1. CeFeGe3 [I4mm, tetragonal], -2% uniaxial strain along [001]: DFT (LDA) volume 17.1 A^3/atom
2. ZrNiSi [Pnma, orthorhombic]: DFT-r2SCAN volume 14.9 A^3/atom
3. TiTaNbMo3 [Cmm2, orthorhombic]: PET-MAD-S 1.6 (machine-learned potential) volume 16.5 A^3/atom
4. Hf4AlN2Te [P-6m2, hexagonal]: DFT-r2SCAN volume 16.3 A^3/atom
5. ZrV2C [P63/mmc, hexagonal]: DFT-PBEsol volume 13.4 A^3/atom
6. Hf3S2Se2Te2 [C2/m, monoclinic]: SCAN+rVV10 volume 26.6 A^3/atom
7. La2PSb [P4/mmm, tetragonal]: PET-OMat-S (machine-learned potential) volume 31.5 A^3/atom
8. VGaRu2 [P4/mmm, tetragonal]: DFT-PBEsol volume 13.2 A^3/atom
9. Sc4ZrTi3In4 [C2/m, monoclinic]: PET-OMat-S (machine-learned potential) volume 21.5 A^3/atom
10. MgCdSe2 [I-42d]: DFT-PBEsol volume 27.1 A^3/atom
11. Mg4RhAg [P4/mmm, tetragonal]: DFT-PBEsol volume 17.8 A^3/atom
12. K2Li2ZrTe4 [C222, orthorhombic]: DFT-r2SCAN volume 34.9 A^3/atom
13. Sn2Ge3Si3 [Pm, monoclinic]: r²SCAN+SOC volume 24.4 A^3/atom
14. Na2PtBr6 [R-3, rhombohedral]: rVV10 volume 27.8 A^3/atom
15. Y6MoO12 [R-3, rhombohedral], -1.5% uniaxial strain along [11-20]: PET-MAD-S 1.6 (machine-learned potential) volume 13.4 A^3/atom
16. Sc5InN6 [P2/m, monoclinic]: DFT-HSE06 volume 11.5 A^3/atom
17. MgCd4Se5 [R3m, rhombohedral], -1.2% biaxial strain in the (0001) plane: PET-OMAD-S (machine-learned potential) volume 27.4 A^3/atom
18. AuBSe2 [I-42d, tetragonal]: DFT-PBEsol volume 18.6 A^3/atom
19. antiperovskite Ba3SnO [Pm-3m, cubic]: optB88-vdW volume 33.2 A^3/atom [measured: volume 32.34 Å³/atom (diffraction)]
20. Sc2InAl3N6 [P-3m1, trigonal], +0.8% biaxial strain in the (0001) plane: GAM volume 10.4 A^3/atom
21. LaYAgMg [P4mm]: DFT-PBEsol volume 26.2 A^3/atom
22. ScRuCoIn [F-43m, cubic]: DFT-PBEsol volume 15.3 A^3/atom
23. NiAs-type MgS: DFT (LDA) volume 17.0 A^3/atom [measured: MgS (Fm-3m): volume 17.61 Å³/atom (diffraction)]
24. TiMnAu4 [C2/m]: SevenNet-l3i5 (machine-learned potential) volume 17.3 A^3/atom
25. Sr2ZnCuO4 [Amm2, orthorhombic]: SevenNet-0 (machine-learned potential) volume 14.1 A^3/atom
26. Ti6GaAs2 [P-62m, hexagonal]: PET-OMat-S (machine-learned potential) volume 16.4 A^3/atom
27. Y2Sc2Se3S [Pm, monoclinic], -1% biaxial strain in the (001) plane: HISS volume 21.0 A^3/atom
28. Ag2ZnSiO4 [Pc], +3% biaxial strain in the (001) plane: DFT-PBEsol volume 13.0 A^3/atom [measured: unstrained Ag2ZnSiO4 (Pc): volume 12.98 Å³/atom (diffraction)]
29. Lu4HfZrN6 [C2/m, monoclinic]: HSE12 volume 12.7 A^3/atom
30. Li2BaTiO4 [I-42m, tetragonal], +1.5% uniaxial strain along [001]: DFT-r2SCAN volume 13.4 A^3/atom
31. Ga4BiSb3 [P-43m, cubic]: PET-OMAD-S (machine-learned potential) volume 29.3 A^3/atom
32. Sn3Ge3SeSTe4 [Cm]: DFT-PBEsol volume 26.8 A^3/atom